Simulation summary

Crystal  Space group  System  Method  Remark  Result  experimental value
tetragonal Li2VSe2  P-4m2, tetragonal  -  PBE  -  unit-cell parameter a 4.227 Å; lattice parameter c 6.006 Å; crystal density 3.447 g/cc; mean nearest-neighbor separation 2.560 Å  -
perovskite-type RbNbO3  Amm2, orthorhombic  -  PET-OMat-S (machine-learned potential)  -  volume 14.7 A^3/atom  volume = 13.63 Å³/atom (300 K, diffraction)
rhombohedral La2Au4AgSn  R-3m, rhombohedral  -  PBE  without LO-TO splitting  highest-frequency Γ mode without LO–TO splitting 133 cm⁻¹  -
cubic ordered Cd0.75Zn0.25Se  P-43m, cubic  -  CHGNet 0.3.0 (machine-learned potential)  -  longitudinal sound speed in the polycrystalline material 3.201 km/s; polycrystalline shear wave velocity 0.980 km/s; elastic Debye temperature θD 109.2 K  -
tetragonal K3TaO8  I-42m, tetragonal  (001) plane strained biaxially by +0.8%  r2SCAN  -  unit-cell parameter a 6.866 Å; lattice parameter c 7.729 Å; crystal density 3.885 g/cc; mean nearest-neighbor separation 1.849 Å; minimum distance from Ta to its nearest neighbors 2.008 Å; longest Ta bond length in the first coordination shell 2.062 Å  unstrained K3TaO8 (I-42m): a = 6.8 Å (powder X-ray diffraction)
tetragonal La2O2Te  I4/mmm, tetragonal  -  PBE  -  lowest q = 0 optical phonon frequency ν_opt (minus sign if imaginary) 66.64 cm⁻¹; mean high-frequency relative permittivity 7.047  -
orthorhombic ordered W0.5Mo0.5O3  Cmm2, orthorhombic  -3% axial strain in the [001] direction  r2SCAN  doubtful  average electron effective mass 0.51 m₀  -
orthorhombic MgSO4  Cmcm, orthorhombic  +1.6% axial strain in the [010] direction  PBEsol  -  volume 11.2 A^3/atom  unstrained MgSO4 (Cmcm): volume = 11.03 Å³/atom (300 K, diffraction)
monoclinic PdNiSn2  P2_1/m, monoclinic  -  PET-OMat-S (machine-learned potential)  -  volume 18.6 A^3/atom  -
trigonal LiHgB2C2  P-3m1, trigonal  under 4 GPa pressure  PBE+D4  -  volume 9.9 A^3/atom  -
monoclinic ZnV2O6  C2/m, monoclinic  -  PBE  doubtful: this method may have relaxed the cell to another structure than the given one  minimum distance from V to its nearest neighbors 1.656 Å; longest V bond length in the first coordination shell 2.048 Å  -
orthorhombic ErNiSi  Pnma, orthorhombic  -  PBE  -  unit-cell parameter a 6.788 Å; cell parameter along the b axis 4.136 Å; lattice parameter c 7.110 Å  b = 4.14, c = 7.16 Å (polycrystal, 295 K, powder X-ray diffraction, on the paper's own axes)
Ge3Si5C4  P3m1  -  PBE  -  density of electronic states g(E) within roughly 0.4 eV on either side of the Fermi level 0.170 states/eV per atom  -
orthorhombic RuCuAl4  Cmmm, orthorhombic  (100) plane strained biaxially by -0.5%  PBEsol  -  volume 13.8 A^3/atom  -
hexagonal WP  P6_3/mmc, hexagonal  under 10 GPa pressure  PBE  -  volume 14.1 A^3/atom  WP (Pnma) at ambient pressure: volume = 14.39 Å³/atom (diffraction)
tetragonal TaTiN  P4/nmm, tetragonal  +1% biaxial (100) strain at constant perpendicular cell length  PBE  -  mean nearest-neighbor separation 2.228 Å; minimum distance from Ti to its nearest neighbors 2.262 Å; longest Ti bond length in the first coordination shell 2.262 Å  -
Ca6CoNiTi2O12  R32  -  SevenNet-l3i5 (machine-learned potential)  -  volume 12.3 A^3/atom  -
tetragonal BaMnSb2  I4/mmm, tetragonal  +1.5% axial strain in the [110] direction  PBEsol  -  largest atomic spin magnetic moment 3.633 Bohr magnetons; strain-induced change in total energy 1.462 meV per atom; uniaxial normal stress (compression negative) 1.081 GPa  BaMnSb2 (I4/mmm): ordered moment = 3.95 μB (for Mn, at 4 K, by neutron diffraction, on a single crystal)
orthorhombic ordered VW0.5Mo0.5S4  Pmm2, orthorhombic  (010) plane strained biaxially by +1.5%  PBE+D3(BJ)  -  strain-induced change in total energy 5.412 meV per atom; mean in-plane stress σ∥ (positive = tensile) 3.485 GPa  -
hexagonal La3ScGe3  P-6m2, hexagonal  under 1.5 GPa pressure  LDA  doubtful  density of electronic states g(E) within roughly 0.2 eV on either side of the Fermi level 0.440 states/eV per atom  -
monoclinic CoPdNi2Ge4  Pm, monoclinic  (001) plane strained biaxially by -2.4%  PET-OMat-S (machine-learned potential)  -  strain-induced change in total energy 9.979 meV per atom; mean in-plane stress σ∥ (positive = tensile) -4.792 GPa  -
cubic Fe3Si  Pm-3m, cubic  -  PBEsol  -  crystal density 7.420 g/cc; mean nearest-neighbor separation 2.492 Å; unit-cell parameter a 3.524 Å; ⟨d⟩ from the Si site to its 12 NNs 2.492 Å  Fe3Si (Fm-3m): density = 7.191 g/cm³ (single crystal, 293 K)
monoclinic VW2CN2  Cm, monoclinic  -  PBEsol  -  minimum distance from C to its nearest neighbors 2.128 Å; longest C bond length in the first coordination shell 2.165 Å  -
trigonal AuGaS2  P-3m1, trigonal  -  r2SCAN  -  E_form -0.15 eV/atom  -
BaFBr  P4/nmm  on the lattice of BaFCl  PBEsol+D3  -  directionally averaged hole effective mass (harmonic mean) 0.963 m₀  -
trigonal VSiC2  P3m1, trigonal  -  PBEsol  -  E_form 0.03 eV/atom  -
orthorhombic ordered GaTe0.25Se0.25S0.5  Fmm2, orthorhombic  -  r2SCAN  -  calculated bandgap 0.25 eV  -
tetragonal Rb5Fe2VO6  I-42d, tetragonal  -  PBE+U  -  largest atomic spin magnetic moment 3.650 Bohr magnetons  -
ordered Bi2Te1.5Se1.5  -  two-dimensional structure, ε_biax = +0.75% in plane  RPBE  -  average electron effective mass 0.10 m₀  -
monoclinic PbSi5  P2/m, monoclinic  -  PET-OMAD-S (machine-learned potential)  -  shear modulus (VRH average) 35.49 GPa; Young's modulus E in the Hill approximation 91.28 GPa; Voigt-Reuss-Hill Poisson ratio ν_VRH 0.286; longitudinal sound speed in the polycrystalline material 5.270 km/s; polycrystalline shear wave velocity 2.886 km/s; elastic Debye temperature θD 339.0 K  -
tetragonal FeGa3  P4_2/mnm, tetragonal  -  r²SCANh  -  calculated bandgap 1.13 eV  -
orthorhombic ordered Ca0.5Sr0.5HfO3  Pmm2, orthorhombic  -  r²SCAN+rVV10  -  calculated bandgap 4.28 eV  -